Relaxed structures from a DFT study of interstitial W in HfZrO4 (Cmmm)

They can include metastable forms and reference structures, such as a clean host or a free molecule. Learned potentials proposed many of the starting structures, and made any amorphous part.

A periodic cell (Hf12O48WZr12, charge +4, atomic moments summing to 1.8 μB), relaxed in r2SCAN with forces of up to 0.19 eV/Å left:
73
Lattice="6.855 -6.8707 0 -6.855 -6.8707 0 0 0 -9.7154" pbc="T T T"
O -1.373 -10.256 -9.673
Hf 3.375 -10.302 -9.681
Hf -6.804 -6.912 -9.667
O -4.737 -6.876 -9.666
Hf 0.059 -6.898 -9.679
O 4.807 -6.947 -9.673
O 1.317 -3.456 -9.666
Hf 3.382 -3.42 -9.666
O 0.008 -12.435 -8.087
Zr 0.028 -10.325 -8.086
O -3.446 -8.973 -8.087
O 3.348 -8.989 -8.086
O 0.086 -8.214 -8.087
Zr -3.325 -6.885 -8.086
Zr 3.406 -6.878 -8.086
O 0.001 -5.605 -8.086
O 3.425 -4.768 -8.086
O -3.421 -4.725 -8.086
Zr -0.095 -3.444 -8.085
O 0.025 -1.357 -8.087
O -1.373 -10.256 -6.5
Hf 3.376 -10.302 -6.492
Hf -6.804 -6.911 -6.506
O -4.738 -6.875 -6.508
Hf 0.059 -6.9 -6.493
O 4.807 -6.946 -6.5
O 1.317 -3.454 -6.507
Hf 3.382 -3.418 -6.507
O 1.305 -10.315 -6.415
O -2.02 -6.992 -6.432
O 2.128 -6.889 -6.415
O -1.4 -3.338 -6.431
O -0.036 -5.508 -4.959
O -3.382 -4.823 -4.959
O -0.081 -12.466 -4.872
Zr -0.152 -10.457 -4.902
Zr -3.463 -6.952 -4.894
Zr 3.585 -6.743 -4.903
O 3.512 -4.735 -4.872
Zr 0.042 -3.377 -4.892
O -3.482 -9.008 -4.836
O 0.062 -1.322 -4.837
O 3.164 -8.999 -4.605
O 0.268 -8.202 -4.607
O 1.325 -10.589 -3.229
O -1.371 -10.266 -3.229
W 1.717 -8.601 -3.229
Hf -6.812 -6.898 -3.23
O 4.805 -6.935 -3.228
O -4.753 -6.798 -3.229
O -2.108 -6.763 -3.229
O 2.11 -6.613 -3.228
Hf -0.151 -6.471 -3.229
Hf -3.27 -3.862 -3.228
O -1.312 -3.569 -3.228
O 1.332 -3.532 -3.228
Hf 3.39 -3.433 -3.229
O 3.166 -9 -1.851
O 0.27 -8.203 -1.852
O -0.079 -12.467 -1.586
Zr -0.151 -10.459 -1.556
O -3.482 -9.008 -1.621
Zr -3.463 -6.953 -1.565
Zr 3.585 -6.745 -1.555
O 3.514 -4.735 -1.586
Zr 0.041 -3.377 -1.565
O 0.062 -1.322 -1.622
O -0.037 -5.508 -1.499
O -3.384 -4.824 -1.497
O 1.306 -10.314 -0.043
O -2.02 -6.992 -0.025
O 2.128 -6.887 -0.042
O -1.4 -3.339 -0.025

A periodic cell (Hf12O48WZr12, charge +2, atomic moments summing to 1.8 μB), relaxed in r2SCAN with forces of up to 0.11 eV/Å left:
73
Lattice="6.855 -6.8707 0 -6.855 -6.8707 0 0 0 -9.7154" pbc="T T T"
O -1.345 -10.259 -9.701
Hf 3.411 -10.294 -9.703
Hf -6.83 -6.893 -9.694
O -4.752 -6.877 -9.689
Hf 0.034 -6.893 -9.704
O 4.791 -6.929 -9.705
O 1.343 -3.441 -9.689
Hf 3.418 -3.426 -9.695
O -0.004 -12.426 -8.098
Zr 0.026 -10.318 -8.094
O -3.43 -8.978 -8.098
O 3.384 -8.98 -8.096
O 0.063 -8.207 -8.098
Zr -3.363 -6.877 -8.097
Zr 3.421 -6.869 -8.099
O -0.008 -5.58 -8.097
O 3.451 -4.76 -8.096
O -3.401 -4.735 -8.095
Zr -0.046 -3.438 -8.096
O 0.021 -1.338 -8.096
Hf -3.433 -10.293 -6.5
O -1.344 -10.258 -6.489
O 1.34 -10.317 -6.453
Hf 3.412 -10.293 -6.489
O -2.042 -6.98 -6.458
Hf -6.826 -6.89 -6.499
O -4.752 -6.874 -6.504
Hf 0.036 -6.893 -6.49
O 2.109 -6.87 -6.454
O 4.793 -6.927 -6.493
O 1.344 -3.439 -6.505
O -1.366 -3.335 -6.457
O -0.058 -5.493 -4.963
O -3.35 -4.82 -4.959
O -0.057 -12.438 -4.889
Zr -0.061 -10.376 -4.88
Zr -3.45 -6.937 -4.886
Zr 3.516 -6.804 -4.887
O 3.503 -4.747 -4.889
Zr 0.044 -3.377 -4.885
O -3.455 -9.006 -4.84
O 0.047 -1.308 -4.841
O 3.251 -9.016 -4.708
O 0.192 -8.165 -4.71
O 1.379 -10.655 -3.235
O -1.347 -10.279 -3.239
W 1.723 -8.593 -3.239
O 4.795 -6.907 -3.24
Hf -6.831 -6.849 -3.24
O -4.763 -6.815 -3.239
O -2.11 -6.799 -3.239
Hf -0.103 -6.546 -3.242
O 2.068 -6.531 -3.243
Hf -3.305 -3.768 -3.236
O -1.298 -3.516 -3.238
O 1.355 -3.5 -3.238
Hf 3.423 -3.467 -3.239
O 3.254 -9.021 -1.766
O 0.196 -8.17 -1.769
O -0.056 -12.439 -1.589
Zr -0.069 -10.381 -1.592
O -3.455 -9.008 -1.637
Zr -3.452 -6.938 -1.593
Zr 3.508 -6.81 -1.598
O 3.505 -4.748 -1.59
Zr 0.042 -3.378 -1.592
O 0.047 -1.308 -1.639
O -0.058 -5.495 -1.518
O -3.35 -4.823 -1.515
O 1.337 -10.317 -0.024
O -2.043 -6.981 -0.02
O 2.107 -6.869 -0.025
O -1.366 -3.336 -0.02

A periodic cell (Hf12O48WZr12, charge +6), relaxed in r2SCAN with forces of up to 0.23 eV/Å left:
73
Lattice="6.855 -6.8707 0 -6.855 -6.8707 0 0 0 -9.7154" pbc="T T T"
O -2.125 -6.773 -9.71
O -1.335 -3.547 -9.71
Hf 3.327 -3.375 -9.661
Hf 0.068 -0.075 -9.661
O -1.418 -10.303 -9.616
O 4.813 -6.887 -9.615
Hf -0.163 -6.655 -9.637
Hf -3.296 -3.665 -9.637
O 0.08 -12.349 -8.169
O 3.396 -9.055 -8.185
O 0.001 -8.135 -8.185
O 3.316 -4.841 -8.168
Zr -0.011 -10.237 -8.069
Zr -3.465 -6.954 -8.061
Zr 3.405 -6.955 -8.068
O 0.065 -5.508 -8.056
O -3.525 -4.812 -8.056
Zr 0.005 -3.366 -8.061
O -3.439 -9.036 -8.047
O -0.02 -1.284 -8.047
Hf 0.006 -13.617 -6.49
O -1.321 -10.321 -6.49
Hf 3.408 -10.284 -6.49
O 1.321 -10.207 -6.49
O 2.074 -6.984 -6.489
O -4.805 -6.885 -6.489
O -2.086 -6.897 -6.489
Hf -0.014 -6.906 -6.489
O 4.716 -6.869 -6.489
Hf 3.389 -3.573 -6.489
O -1.374 -3.422 -6.489
O 1.345 -3.435 -6.489
Zr -0.01 -10.236 -4.911
O -3.439 -9.036 -4.931
Zr -3.465 -6.954 -4.918
Zr 3.407 -6.953 -4.91
O 0.065 -5.507 -4.923
O -3.524 -4.812 -4.924
Zr 0.005 -3.366 -4.917
O -0.02 -1.284 -4.932
O 0.081 -12.35 -4.811
O 3.395 -9.055 -4.794
O 0.001 -8.136 -4.794
O 3.315 -4.841 -4.81
O -1.418 -10.305 -3.364
O 4.813 -6.887 -3.363
O -2.125 -6.773 -3.269
Hf -0.163 -6.655 -3.343
Hf -3.296 -3.665 -3.343
O -1.335 -3.548 -3.269
Hf 3.327 -3.374 -3.317
Hf 0.068 -0.075 -3.317
O -4.769 -6.943 -3.243
O 1.31 -3.377 -3.242
O 1.34 -9.973 -2.956
O 2.055 -7.22 -2.956
O -0.188 -12.491 -1.631
Zr -0.53 -10.565 -1.632
O -3.356 -9.001 -1.631
O 3.537 -8.996 -1.632
W 1.698 -8.596 -1.632
O -0.141 -8.196 -1.633
Zr -3.466 -6.923 -1.631
Zr 3.926 -6.625 -1.631
O 0.059 -5.539 -1.632
O -3.517 -4.781 -1.632
O 3.584 -4.699 -1.632
Zr 0.007 -3.397 -1.632
O -0.102 -1.319 -1.632
O 1.341 -9.971 -0.307
O 2.056 -7.218 -0.308
O -4.769 -6.944 -0.02
O 1.309 -3.377 -0.02

A periodic cell (Hf12O48WZr12, charge +3, atomic moments summing to 0.9 μB), relaxed in r2SCAN with forces of up to 0.14 eV/Å left:
73
Lattice="6.855 -6.8707 0 -6.855 -6.8707 0 0 0 -9.7154" pbc="T T T"
O -1.365 -10.26 -9.686
Hf 3.387 -10.288 -9.693
Hf -6.802 -6.909 -9.685
O -4.732 -6.866 -9.69
Hf 0.058 -6.895 -9.693
O 4.809 -6.927 -9.69
O 1.322 -3.452 -9.69
Hf 3.39 -3.413 -9.685
O 0.016 -12.432 -8.099
Zr 0.025 -10.325 -8.094
O -3.445 -8.965 -8.098
O 3.356 -8.973 -8.096
O 0.09 -8.213 -8.098
Zr -3.346 -6.876 -8.097
Zr 3.422 -6.861 -8.099
O 0.003 -5.596 -8.097
O 3.431 -4.754 -8.095
O -3.411 -4.72 -8.095
Zr -0.062 -3.439 -8.094
O 0.037 -1.35 -8.096
O -1.363 -10.26 -6.503
Hf 3.388 -10.29 -6.501
O -2.018 -6.981 -6.456
Hf -6.799 -6.903 -6.509
O -4.732 -6.863 -6.503
Hf 0.06 -6.898 -6.5
O 4.811 -6.926 -6.507
O 1.324 -3.449 -6.503
Hf 3.394 -3.406 -6.509
O -1.39 -3.334 -6.455
O 1.32 -10.325 -6.436
O 2.128 -6.862 -6.436
O -0.045 -5.509 -4.962
O -3.362 -4.802 -4.958
O -0.071 -12.461 -4.884
Zr -0.116 -10.428 -4.896
Zr -3.425 -6.926 -4.889
Zr 3.571 -6.749 -4.903
O 3.515 -4.723 -4.884
Zr 0.019 -3.386 -4.888
O -3.472 -8.993 -4.846
O 0.064 -1.32 -4.849
O 3.183 -8.966 -4.667
O 0.252 -8.211 -4.673
O 1.324 -10.631 -3.236
O -1.366 -10.255 -3.238
W 1.724 -8.593 -3.239
Hf -6.806 -6.89 -3.241
O 4.813 -6.931 -3.24
O -4.741 -6.799 -3.24
O -2.076 -6.809 -3.239
O 2.123 -6.555 -3.242
Hf -0.072 -6.54 -3.244
Hf -3.336 -3.775 -3.235
O -1.332 -3.506 -3.239
O 1.333 -3.517 -3.238
Hf 3.398 -3.426 -3.238
O 3.195 -8.976 -1.805
O 0.264 -8.22 -1.811
O -0.067 -12.464 -1.595
Zr -0.124 -10.437 -1.575
O -3.472 -8.995 -1.63
Zr -3.427 -6.929 -1.59
Zr 3.563 -6.759 -1.583
O 3.518 -4.726 -1.595
Zr 0.017 -3.389 -1.59
O 0.065 -1.322 -1.632
O -0.044 -5.513 -1.521
O -3.362 -4.806 -1.516
O 1.318 -10.324 -0.042
O -2.018 -6.981 -0.022
O 2.127 -6.862 -0.042
O -1.39 -3.335 -0.021

A periodic cell (Hf12O48WZr12, charge +1, net moment 1 μB), relaxed in DD-RSH-CAM with forces of up to 0.13 eV/Å left:
73
Lattice="6.855 -6.8707 0 -6.855 -6.8707 0 0 0 -9.7154" pbc="T T T"
Hf -3.39 -10.31 -9.706
O 1.35 -10.31 -9.713
O -4.759 -6.889 -9.694
Hf 0.011 -6.882 -9.7
O 2.096 -6.875 -9.713
Hf 6.836 -6.876 -9.705
Hf -3.419 -3.433 -9.7
O 1.351 -3.427 -9.694
O -0.032 -12.415 -8.097
Zr 0.009 -10.306 -8.096
O -3.411 -8.984 -8.097
O 3.416 -8.983 -8.096
O 0.03 -8.203 -8.097
Zr -3.396 -6.895 -8.097
Zr 3.438 -6.88 -8.096
O -0.024 -5.557 -8.097
O -3.384 -4.759 -8.097
O 3.479 -4.771 -8.096
Zr -0.012 -3.42 -8.096
O 0.003 -1.332 -8.097
Hf -3.389 -10.31 -6.488
O -1.298 -10.252 -6.469
O 1.351 -10.311 -6.48
O -2.082 -6.969 -6.461
O -4.76 -6.888 -6.499
Hf 0.011 -6.883 -6.493
O 2.096 -6.876 -6.48
O 4.745 -6.932 -6.469
Hf 6.836 -6.877 -6.487
Hf -3.419 -3.434 -6.494
O 1.351 -3.427 -6.499
O -1.326 -3.346 -6.461
O -0.052 -5.474 -4.963
O -3.355 -4.841 -4.962
O -0.049 -12.423 -4.894
Zr 0.041 -10.329 -4.854
Zr -3.476 -6.951 -4.886
Zr 3.405 -6.859 -4.852
O 3.495 -4.764 -4.893
Zr 0.068 -3.365 -4.885
O -3.436 -9.008 -4.835
O 0.028 -1.307 -4.835
O 3.274 -9.054 -4.709
O 0.174 -8.132 -4.709
Hf -0.022 -13.681 -3.239
O 1.398 -10.698 -3.239
O -1.29 -10.293 -3.239
W 1.724 -8.593 -3.239
O 4.737 -6.893 -3.239
O -4.769 -6.836 -3.239
O -2.144 -6.775 -3.239
Hf -0.123 -6.531 -3.239
O 2.05 -6.487 -3.239
Hf -3.285 -3.785 -3.239
O -1.264 -3.541 -3.239
O 1.361 -3.479 -3.239
Hf 3.469 -3.506 -3.24
O 3.273 -9.055 -1.768
O 0.173 -8.132 -1.769
O -0.048 -12.423 -1.585
Zr 0.042 -10.328 -1.626
O -3.436 -9.008 -1.643
Zr -3.476 -6.951 -1.594
Zr 3.406 -6.857 -1.625
O 3.496 -4.763 -1.585
Zr 0.068 -3.364 -1.593
O 0.028 -1.307 -1.643
O -0.053 -5.474 -1.516
O -3.356 -4.842 -1.515
O -1.297 -10.254 -0.009
O -2.083 -6.969 -0.016
O 4.745 -6.934 -0.009
O -1.326 -3.346 -0.017

A periodic cell (Hf12O48WZr12), relaxed in DD-RSH-CAM with forces of up to 0.13 eV/Å left:
73
Lattice="6.855 -6.8707 0 -6.855 -6.8707 0 0 0 -9.7154" pbc="T T T"
O 1.365 -10.302 -9.7
O -4.772 -6.896 -9.694
Hf 0 -6.859 -9.699
O 2.081 -6.884 -9.7
Hf -3.406 -3.456 -9.7
O 1.364 -3.421 -9.695
O -0.048 -12.403 -8.097
Zr 0.01 -10.291 -8.097
O -3.409 -9.001 -8.097
O 3.435 -9.002 -8.096
O 0.011 -8.186 -8.097
Zr -3.411 -6.919 -8.097
Zr 3.437 -6.896 -8.096
O -0.03 -5.53 -8.097
O -3.379 -4.786 -8.097
O 3.494 -4.784 -8.097
Zr 0.003 -3.398 -8.096
O 0.002 -1.315 -8.097
Hf -3.365 -10.333 -6.478
O 1.365 -10.302 -6.493
O -1.287 -10.241 -6.462
O -2.097 -6.969 -6.465
O -4.772 -6.895 -6.499
Hf 0 -6.86 -6.493
O 2.082 -6.885 -6.494
O 4.734 -6.947 -6.462
Hf 6.81 -6.856 -6.478
Hf -3.406 -3.457 -6.494
O 1.364 -3.42 -6.498
O -1.311 -3.346 -6.465
O -0.068 -5.457 -4.956
O -3.342 -4.858 -4.955
O -0.027 -12.402 -4.895
Zr -3.493 -6.965 -4.886
O 3.475 -4.783 -4.895
Zr 0.085 -3.351 -4.883
Zr 0.084 -10.268 -4.825
O -3.431 -9.021 -4.833
Zr 3.36 -6.923 -4.816
O 0.022 -1.294 -4.832
O 3.308 -9.092 -4.748
O 0.139 -8.096 -4.746
Hf -0.036 -13.642 -3.239
O 1.448 -10.696 -3.24
O -1.293 -10.321 -3.239
W 1.729 -8.588 -3.239
O 4.746 -6.858 -3.239
O -4.777 -6.845 -3.239
O -2.165 -6.795 -3.239
Hf -0.151 -6.544 -3.239
O 1.994 -6.479 -3.238
Hf -3.259 -3.771 -3.239
O -1.245 -3.52 -3.239
O 1.37 -3.469 -3.239
Hf 3.485 -3.546 -3.24
Zr 0.085 -10.266 -1.655
O 3.308 -9.092 -1.729
O 0.138 -8.096 -1.732
Zr 3.361 -6.921 -1.66
O -0.026 -12.402 -1.583
O -3.43 -9.021 -1.645
Zr -3.493 -6.965 -1.593
O 3.476 -4.783 -1.583
Zr 0.085 -3.351 -1.594
O 0.023 -1.294 -1.646
O -0.069 -5.457 -1.522
O -3.343 -4.858 -1.522
Hf -3.365 -10.332 0
O -1.286 -10.241 -0.016
O -2.097 -6.97 -0.013
O 4.734 -6.948 -0.016
Hf 6.81 -6.855 0.001
O -1.311 -3.346 -0.013

A periodic cell (Hf12O48WZr12, charge -1, net moment 1 μB), relaxed in DD-RSH-CAM with forces of up to 0.11 eV/Å left:
73
Lattice="6.855 -6.8707 0 -6.855 -6.8707 0 0 0 -9.7154" pbc="T T T"
O 1.371 -10.272 -9.688
O -4.767 -6.905 -9.692
Hf 0.017 -6.864 -9.703
O 2.076 -6.912 -9.688
Hf -3.425 -3.451 -9.703
O 1.359 -3.412 -9.692
O -0.046 -12.399 -8.097
Zr 0.006 -10.287 -8.097
O -3.421 -9.001 -8.097
O 3.45 -9.007 -8.097
O -0.003 -8.179 -8.097
Zr -3.403 -6.923 -8.097
Zr 3.441 -6.899 -8.097
O -0.03 -5.527 -8.097
O -3.379 -4.788 -8.097
O 3.493 -4.787 -8.096
Zr -0.005 -3.393 -8.096
O 0.013 -1.315 -8.097
Hf -3.354 -10.335 -6.475
O 1.371 -10.274 -6.506
O -1.3 -10.224 -6.468
O -2.093 -6.983 -6.464
O 4.747 -6.961 -6.469
O -4.767 -6.904 -6.502
Hf 0.017 -6.864 -6.49
O 2.076 -6.914 -6.506
Hf 6.802 -6.852 -6.476
Hf -3.425 -3.451 -6.491
O 1.359 -3.411 -6.502
O -1.315 -3.332 -6.464
O -0.076 -5.441 -4.976
O -3.331 -4.874 -4.976
O 0.007 -12.4 -4.907
Zr -3.492 -6.976 -4.891
O 3.44 -4.786 -4.907
Zr 0.085 -3.34 -4.89
Zr 0.088 -10.245 -4.775
O -3.433 -9.026 -4.824
Zr 3.358 -6.943 -4.774
O 0.024 -1.289 -4.824
O 3.32 -9.122 -4.716
O 0.127 -8.064 -4.716
Hf -0.026 -13.609 -3.239
O 1.502 -10.722 -3.238
O -1.342 -10.419 -3.24
W 1.724 -8.593 -3.239
O -4.763 -6.843 -3.239
O -2.172 -6.766 -3.239
O 4.789 -6.767 -3.238
Hf -0.158 -6.498 -3.239
O 1.945 -6.464 -3.24
Hf -3.25 -3.818 -3.239
Hf 3.473 -3.578 -3.24
O -1.236 -3.549 -3.239
O 1.355 -3.472 -3.239
O 3.32 -9.122 -1.762
O 0.127 -8.064 -1.762
Zr 0.089 -10.244 -1.704
O -3.432 -9.027 -1.654
Zr 3.359 -6.941 -1.703
O 0.025 -1.289 -1.654
O 0.006 -12.4 -1.571
Zr -3.493 -6.976 -1.588
O 3.44 -4.786 -1.571
Zr 0.084 -3.34 -1.588
O -0.077 -5.441 -1.502
O -3.331 -4.875 -1.502
Hf -3.355 -10.334 -0.003
O -1.3 -10.226 -0.009
O -2.094 -6.983 -0.014
O 4.747 -6.962 -0.009
Hf 6.801 -6.851 -0.002
O -1.315 -3.333 -0.014

A periodic cell (Hf12O48WZr12, charge -2), relaxed in DD-RSH-CAM with forces of up to 0.23 eV/Å left:
73
Lattice="6.855 -6.8707 0 -6.855 -6.8707 0 0 0 -9.7154" pbc="T T T"
O -1.323 -10.261 -9.673
Hf -0.012 -6.842 -9.661
Hf 3.479 -3.5 -9.711
O 1.357 -3.427 -9.693
O 2.071 -6.855 -9.641
O -2.121 -6.697 -9.508
O 0.02 -12.398 -8.104
Zr 0.014 -10.282 -8.105
O -3.429 -8.996 -8.11
O 3.462 -9.005 -8.127
O 0.014 -8.179 -8.083
Zr -3.503 -6.897 -8.074
Zr 3.463 -6.896 -8.131
O -0.013 -5.497 -8.074
O -3.484 -4.76 -8.103
O 3.488 -4.779 -8.085
Zr 0.01 -3.383 -8.101
O 0.024 -1.312 -8.107
Hf -3.359 -10.312 -6.485
O 1.37 -10.3 -6.491
O -1.286 -10.246 -6.468
O -2.105 -6.963 -6.452
O -4.798 -6.896 -6.457
O 2.119 -6.868 -6.517
O 4.779 -6.919 -6.513
Hf 6.824 -6.875 -6.469
Hf -0.001 -6.814 -6.454
Hf -3.414 -3.439 -6.508
O -1.307 -3.392 -6.485
O 1.365 -3.426 -6.492
O -3.39 -4.86 -4.991
O -0.003 -12.413 -4.886
O 0.273 -8.142 -4.884
Zr 3.448 -6.918 -4.858
O -0.061 -5.493 -4.894
O 3.512 -4.769 -4.92
Zr 0.064 -3.423 -4.877
Zr 0.09 -10.279 -4.807
O 3.456 -9.091 -4.815
O -3.43 -9.031 -4.832
Zr -3.514 -6.974 -4.845
O 0.016 -1.316 -4.839
O 2.049 -6.474 -3.391
O -1.324 -10.319 -3.27
W 1.822 -8.611 -3.312
O -2.146 -6.757 -3.336
O 1.368 -3.45 -3.251
Hf 0.019 -13.64 -3.204
O 1.444 -10.694 -3.213
O -4.72 -6.875 -3.181
O 4.762 -6.855 -3.231
Hf -3.253 -3.844 -3.248
Hf 3.46 -3.579 -3.246
O -1.246 -3.515 -3.228
Hf -0.072 -6.808 -3.116
O 3.36 -9.133 -1.79
Zr 0.013 -10.002 -1.683
Zr 3.265 -6.963 -1.691
O -0.012 -12.378 -1.597
O -3.439 -9.064 -1.636
O 3.421 -4.801 -1.593
Zr 0.081 -3.38 -1.604
O 0.02 -1.31 -1.64
O -0.862 -7.986 -1.466
Zr -3.157 -7.049 -1.544
O 0.062 -5.486 -1.537
O -3.29 -4.894 -1.526
Hf -0.005 -13.68 -0.043
O 1.35 -10.202 -0.021
O -4.719 -6.94 -0.036
O 4.752 -6.943 -0.034
Hf -3.426 -3.481 -0.011
O -1.315 -3.383 -0.02

A periodic cell (Hf12O48WZr12, charge -3, net moment 1 μB), relaxed in DD-RSH-CAM:
73
Lattice="6.855 -6.8707 0 -6.855 -6.8707 0 0 0 -9.7154" pbc="T T T"
Hf -3.343 -10.308 -9.712
O 1.385 -10.265 -9.687
O -1.292 -10.224 -9.714
O 2.124 -6.863 -9.666
O 4.799 -6.916 -9.684
Hf -3.42 -3.435 -9.681
O -1.297 -3.376 -9.703
O 1.367 -3.409 -9.702
O 0.037 -12.383 -8.097
Zr 0.025 -10.265 -8.091
O -3.433 -8.985 -8.084
O 3.486 -9.003 -8.062
O 0.016 -8.159 -8.113
Zr -3.483 -6.892 -8.119
Zr 3.474 -6.891 -8.07
O 0.009 -5.489 -8.117
O -3.475 -4.759 -8.085
O 3.492 -4.77 -8.106
Zr 0.016 -3.371 -8.091
O 0.051 -1.298 -8.091
O -2.097 -6.695 -6.691
O 2.088 -6.857 -6.559
Hf -3.363 -10.357 -6.479
O -1.326 -10.244 -6.529
O 1.363 -10.188 -6.475
O 4.788 -6.923 -6.465
Hf 0.021 -6.837 -6.529
Hf -3.437 -3.471 -6.454
O -1.305 -3.365 -6.462
O 1.361 -3.408 -6.499
Hf 0.011 -13.664 -6.44
O -4.696 -6.928 -6.442
O -0.867 -7.963 -4.998
O 0.057 -5.462 -4.953
O 0.026 -12.357 -4.894
Zr -3.129 -7.037 -4.932
O -3.259 -4.887 -4.942
O 3.413 -4.78 -4.896
Zr 0.081 -3.36 -4.876
Zr 0.011 -9.98 -4.755
O -3.437 -9.048 -4.838
Zr 3.301 -6.95 -4.75
O 0.034 -1.292 -4.841
O 3.37 -9.126 -4.716
Hf -0.053 -6.779 -3.363
Hf 0.048 -13.608 -3.281
O 1.495 -10.652 -3.284
O -4.691 -6.861 -3.3
O 4.829 -6.766 -3.252
O -1.24 -3.488 -3.251
O -1.361 -10.377 -3.205
W 1.875 -8.554 -3.174
Hf -3.25 -3.813 -3.222
Hf 3.456 -3.588 -3.23
O 1.362 -3.434 -3.228
O -2.126 -6.757 -3.132
O 2.036 -6.419 -3.084
Zr 0.095 -10.253 -1.704
Zr 3.454 -6.929 -1.667
O 0.047 -12.401 -1.593
O 3.479 -9.094 -1.637
O -3.433 -9.021 -1.647
O 0.285 -8.111 -1.623
Zr -3.497 -6.965 -1.632
O -0.064 -5.468 -1.576
Zr 0.069 -3.405 -1.6
O 0.033 -1.3 -1.645
O -3.376 -4.854 -1.49
O 3.5 -4.758 -1.547
O -2.09 -6.957 -0.025
O -4.783 -6.889 -0.018
Hf 6.83 -6.857 -0.017
Hf 0.028 -6.807 -0.034

A periodic cell (Hf12O48WZr12, charge -4), relaxed in DD-RSH-CAM with forces of up to 0.23 eV/Å left:
73
Lattice="6.855 -6.8707 0 -6.855 -6.8707 0 0 0 -9.7154" pbc="T T T"
O 1.349 -10.361 -9.655
Hf -3.376 -10.309 -9.697
O -2.14 -6.893 -9.705
Hf 6.8 -6.865 -9.697
O 2.075 -6.815 -9.655
O -1.292 -3.41 -9.706
O -1.331 -10.295 -9.617
O 4.755 -6.876 -9.617
O 0.019 -12.389 -8.08
O -3.434 -8.998 -8.065
O 3.457 -9.023 -8.116
O -0.033 -8.15 -8.116
Zr -3.49 -6.929 -8.108
O -0.005 -5.474 -8.143
O -3.426 -4.83 -8.141
O 3.404 -4.784 -8.079
Zr 0.058 -3.375 -8.108
O 0 -1.306 -8.065
Zr 0.017 -10.25 -8.034
Zr 3.406 -6.924 -8.034
O -2.195 -6.744 -6.552
O -1.237 -3.56 -6.551
O -1.306 -10.311 -6.48
O 1.408 -10.208 -6.466
O 2.016 -6.966 -6.466
O -4.808 -6.902 -6.482
O 4.729 -6.862 -6.479
Hf -0.065 -6.785 -6.538
Hf -3.367 -3.518 -6.54
O 1.375 -3.4 -6.482
Hf -0.09 -13.636 -6.428
Hf 3.513 -3.538 -6.427
O 3.947 -9.1 -5.103
O -0.523 -8.075 -5.104
O -3.434 -9.008 -4.856
Zr -3.481 -6.931 -4.89
O 0.019 -5.477 -4.92
O -3.451 -4.827 -4.921
Zr 0.048 -3.372 -4.888
O 0.002 -1.295 -4.856
O 0.031 -12.38 -4.841
O 3.391 -4.793 -4.841
Zr 0.187 -9.975 -4.709
Zr 3.236 -7.202 -4.709
Hf -0.123 -6.839 -3.36
Hf -3.309 -3.466 -3.36
Hf -0.047 -13.645 -3.244
O -1.33 -10.334 -3.246
O -4.791 -6.887 -3.241
O -2.193 -6.892 -3.249
O 4.751 -6.841 -3.246
Hf 3.469 -3.529 -3.245
O -1.24 -3.41 -3.248
O 1.359 -3.416 -3.241
O 1.438 -10.695 -3.062
O 1.984 -6.485 -3.062
W 1.716 -8.591 -2.831
O -0.089 -12.447 -1.569
Zr -0.011 -10.29 -1.618
O -3.41 -8.987 -1.609
Zr -3.456 -6.887 -1.627
Zr 3.434 -6.883 -1.617
O -0.111 -5.49 -1.615
O -3.32 -4.813 -1.614
O 3.51 -4.728 -1.569
Zr 0.024 -3.417 -1.626
O -0.022 -1.316 -1.609
O 3.476 -8.998 -1.466
O -0.049 -8.175 -1.469
O -4.801 -6.88 -0.024
Hf -0.005 -6.781 -0.03
Hf -3.428 -3.523 -0.028
O 1.369 -3.422 -0.024

A periodic cell (Hf12O48WZr12, charge +4), relaxed in DD-RSH-CAM with forces of up to 0.17 eV/Å left:
73
Lattice="6.855 -6.8707 0 -6.855 -6.8707 0 0 0 -9.7154" pbc="T T T"
O -1.355 -10.342 -9.658
Hf -6.841 -6.88 -9.692
O -2.165 -6.804 -9.712
O 4.75 -6.849 -9.658
Hf -0.171 -6.673 -9.661
Hf -3.288 -3.646 -9.661
O -1.294 -3.516 -9.712
Hf 3.382 -3.44 -9.691
O 3.451 -9.043 -8.155
O -0.055 -8.148 -8.155
O 0.059 -12.348 -8.135
Zr 0.004 -10.233 -8.076
O -3.425 -9.037 -8.079
Zr -3.482 -6.959 -8.073
Zr 3.393 -6.958 -8.074
O 0.029 -5.499 -8.065
O -3.489 -4.821 -8.066
O 3.338 -4.843 -8.134
Zr 0.023 -3.361 -8.073
O -0.035 -1.283 -8.079
Hf -0.016 -13.649 -6.49
O -1.296 -10.308 -6.49
O 1.328 -10.215 -6.489
O 2.068 -6.976 -6.489
O -4.802 -6.91 -6.489
O -2.131 -6.899 -6.489
Hf -0.042 -6.888 -6.489
O 4.691 -6.883 -6.489
Hf 3.412 -3.542 -6.489
Hf -3.417 -3.432 -6.489
O -1.328 -3.421 -6.489
O 1.343 -3.41 -6.489
Zr 0.002 -10.233 -4.905
O -3.424 -9.037 -4.9
Zr -3.482 -6.959 -4.906
Zr 3.392 -6.958 -4.904
O 0.03 -5.499 -4.913
O -3.489 -4.821 -4.913
Zr 0.022 -3.361 -4.906
O -0.035 -1.283 -4.9
O 0.057 -12.349 -4.844
O 3.45 -9.042 -4.824
O -0.055 -8.148 -4.824
O 3.337 -4.843 -4.844
O -1.355 -10.342 -3.321
Hf -6.841 -6.88 -3.287
O -4.785 -6.931 -3.251
O -2.165 -6.804 -3.267
O 4.75 -6.849 -3.32
Hf -0.171 -6.674 -3.318
Hf -3.288 -3.646 -3.318
O -1.294 -3.515 -3.267
O 1.325 -3.389 -3.251
Hf 3.381 -3.44 -3.287
O 1.403 -10.018 -3.053
O 1.993 -7.173 -3.053
O -0.06 -12.429 -1.632
Zr -0.294 -10.439 -1.632
O 3.586 -9.064 -1.631
O -3.382 -9.016 -1.632
W 1.698 -8.596 -1.632
O -0.19 -8.127 -1.632
Zr -3.5 -6.943 -1.632
Zr 3.688 -6.751 -1.631
O 0.01 -5.496 -1.632
O -3.47 -4.825 -1.632
O 3.455 -4.762 -1.632
Zr 0.04 -3.377 -1.632
O -0.076 -1.304 -1.632
O 1.403 -10.018 -0.21
O 1.993 -7.172 -0.21
O -4.785 -6.931 -0.012
O 1.326 -3.389 -0.012
